Simulation summary

SbAgF4 [R-3m]; SevenNet-0 (machine-learned potential); C44 16.04 GPa
GaY2BN4 [Pm]; PET-MAD-S 1.6 (machine-learned potential); V/N 12 Å3/atom
PdSiC [F-43m]; LDA; calculated band gap 0.0 eV
Pt2Cu3La [P6/mmm]; PBEsol; V/N 16 Å3/atom
AlIn2PSb2 [Cm], (001)-plane biaxial strain: +1.6%, cell clamped out of plane; optB88-vdW; calculated band gap 0.0 eV
ordered HgS0.5Se0.5 [R3m]; LDA; ρ 8.033 g/cm³; average nearest-neighbour interatomic distance 2.551 angstrom; a 4.211 angstrom; mean Hg-site bond distance (CN = 4) 2.582 angstrom
Na5In3O4 [P2]; vdW-DF-cx; electronic density of states near the Fermi level (within about 0.4 eV) 0.126 states/eV per atom
InAlO3 [P63/mmc], +1% biaxial strain in the (10-10) plane; LDA (remark: doubtful); direction-averaged hole mass mh (harmonic mean) 1.467 m₀
cubic NbSrO3; r²SCAN (remark: doubtful); electronic density of states near the Fermi level (within about 0.2 eV) 0.240 states/eV per atom
alpha-MgSO4, +1.6% strain applied along the [010] axis; PET-OMat-S (machine-learned potential); strain-induced change in total energy 1.067 meV/atom; uniaxial normal stress (compression negative) 1.843 GPa
ordered Ti0.5Zr0.5Te2 [P2/m], -1.2% strain applied along the [010] axis; rev-vdW-DF2; maximum distance from Ti to its first-shell neighbors 2.811 angstrom; ⟨ε⊥⟩ 0.286 %
hcp Cu; PBEsol; a 2.525 angstrom; lattice constant c 4.117 angstrom; ρ 9.283 g/cm³; average nearest-neighbour interatomic distance 2.523 angstrom [experimental value: Cu (phase not stated): density 8.96 g/cm³ (cubic)]
LaYCl6 [P-6], (0001)-plane biaxial strain: +3%, cell clamped out of plane; HSE03; calculated direct gap Eg,dir 5.229 eV
AlTa8ZrC6 [P-6m2], biaxial ε∥ = +0.8%, (0001) plane; PBEsol; a 3.137 angstrom; lattice constant c 24.72 angstrom; ρ 12.91 g/cm³; average nearest-neighbour interatomic distance 2.291 angstrom; minimum first-shell distance around Al 2.860 angstrom; maximum distance from Al to its first-shell neighbors 3.137 angstrom
alpha-AlLiO2 [R-3m], biaxial ε∥ = -2.4%, (0001) plane; PBEsol; εzz (z normal to the (0001) plane) 0.590 %
AlB5N6 [P-6m2]; HSEsol; calculated band gap 4.0 eV
Sn3Sr2BaO6 [C2], (001)-plane biaxial strain: -3.6%, cell clamped out of plane; HSE03; calculated band gap 0.4 eV
Ti2ZrHfN2 [P21]; PBE; electronic density of states near the Fermi level (within about 0.4 eV) 0.524 states/eV per atom
willemite-II Si3N4 [I-43d], at 15 GPa; PBE; a 6.372 angstrom; ρ 3.601 g/cm³; average nearest-neighbour interatomic distance 1.726 angstrom; minimum first-shell distance around N 1.726 angstrom; maximum distance from N to its first-shell neighbors 1.726 angstrom; (V − V0)/V0 -5.259 % [experimental value: Si3N4 (β, P63/m) at ambient pressure: density 3200 kg/m³]
TiZrBa2O6 [P4/mmm], (001)-plane biaxial strain: +2.4%, cell clamped out of plane; PBEsol; average nearest-neighbour interatomic distance 2.214 angstrom; minimum first-shell distance around Zr 2.056 angstrom; maximum distance from Zr to its first-shell neighbors 2.150 angstrom
CdTe, biaxial ε∥ = -2%, (001) plane; Stillinger-Weber (force field); V/N 33 Å3/atom [experimental value: unstrained CdTe (F-43m): volume 34.01 Å³/atom (diffraction)]
Cr2CGe MAX phase [P63/mmc]; PBEsol; electronic density of states near the Fermi level (within about 0.2 eV) 0.977 states/eV per atom; max. atomic spin moment ms 0.000 μB
BiNi2LaSi [I4mm], constrained to the LaNi2SnSi lattice; PBE; average nearest-neighbour interatomic distance 2.518 angstrom; mean Bi-site bond distance (CN = 5) 2.641 angstrom
Sb [Pm-3m]; LDA; mean Fermi speed 16.21 10⁵ m/s; Voigt–Reuss–Hill shear modulus 27.39 GPa; Young's modulus (Voigt–Reuss–Hill average) 72.00 GPa; C11 159.9 GPa; C12 16.94 GPa; C44 12.51 GPa [experimental value: Sb (R-3m): shear modulus 20.6 GPa, Young's modulus 77.9 GPa (as-cast)]
PbBaGe2O6 [P4/mmm]; PBEsol (remark: doubtful); electronic density of states near the Fermi level (within about 0.2 eV) 0.034 states/eV per atom
AlGa2ScO6 [Cm], biaxial ε∥ = +1.5%, (001) plane; LDA; V/N 11 Å3/atom
ZrSi5N8 [Pm]; HSE06@PBE; calculated band gap 4.0 eV
Ru2LaP2 [I4/mmm]; PBE; a 4.047 angstrom; lattice constant c 10.86 angstrom; ρ 7.523 g/cm³; average nearest-neighbour interatomic distance 2.518 angstrom [experimental value: a = 4.025, c = 10.662 Å (ThCr2Si2-type tetragonal, powder X-ray diffraction)]
Ge2PBr, sheet, -1.2% uniaxial strain along a shortest lattice vector; LDA; E_vac − E_VBM 5.8 eV
HfO2 [Pca21]; PBE; formation enthalpy -3.4 eV atom⁻¹ [experimental value: HfO2 (phase not stated): formation enthalpy -1118 kJ/mol]
B2NAs [P-3m1]; rev-vdW-DF2; formation enthalpy 1.3 eV atom⁻¹
Bi3PdPt2Lu3 [Imm2]; PET-OMat-S (machine-learned potential) (remark: without LO-TO splitting); highest optical phonon frequency at Γ 142 cm^-1